TaZnAl (P4/nmm, no. 129) (on the lattice of TaAuAl) was studied in DFT-r2SCAN, where its electrical resistivity at 300 K equals 26 μΩ-cm.
Within DFT-PBEsol, Au2In3Ag (P-4m2, no. 115) is found to have an electrical resistivity at 300 K of 10 μΩ-cm.
Within DFT-PBEsol, tantalum phosphide (R3m, no. 160) is found to have an electrical resistivity at 300 K of 67 μΩ-cm. When TaP (I41md) is measured, the resistivity is 77.98 μΩ cm (single crystal, in the basal plane, 300 K, dc transport in a PPMS).
cubic rhenium trioxide was studied in DFT-r2SCAN, where its electrical resistivity at 300 K equals 6 μΩ-cm. In the lab, it shows a resistivity of 9.2 μΩ cm (295 K).